Simulation summary

[r²SCAN+SOC] LiTe2S in Cm: energy of formation = -0.36 eV per atom
[evGW0@r²SCAN] Sn3SeS5 in P3m1, -0.75% biaxial strain in the (0001) plane: calculated smallest direct gap = 2.387 eV
[LDA] Mg2Zn4S5Se in P3m1: mean electron mass = 0.16 electron masses
[r2SCAN] InSc8 in I4/mmm, No. 139: energy of formation = -0.11 eV per atom
[PET-MAD-S 1.6 (machine-learned potential)] InPd in Pnma, No. 62: lowest optical phonon at the zone centre (negative if imaginary) = 67.98 cm⁻¹
[r²SCAN+SOC] FeLaGe in I41md, No. 109 (remark: not the ground state): net moment = 0.91 μB per atom
[r2SCAN] Al3GaO6 in Pc: calculated band gap = 5.30 eV [measured: Al3GaO6 (alloy, R-3c): band gap = 7.88 eV (film, XPS energy-loss onset)]
[DD-r²SCANH] PbCd3Se4 in R3m, No. 160: calculated smallest direct gap = 2.210 eV
[r2SCAN] Ta2WB2 in P4/mbm: resistivity at 300 K = 19.8 μΩ cm
[SevenNet-0 (machine-learned potential)] Ni7Ru in Fm-3m, No. 225 (remark: without LO-TO splitting): top optical phonon = 300 cm⁻¹
[PBEsol] Hg4CdMg2S7 in R3m, No. 160, +1% biaxial strain in the (0001) plane: lowest optical phonon at the zone centre (negative if imaginary) = 17.21 cm⁻¹
[vdW-DF-cx] AuMoNb2 in P4/mmm, No. 123: density of states within about 0.2 eV of the Fermi level = 0.857 states/eV per atom, mean Fermi velocity = 3.731 10⁵ m/s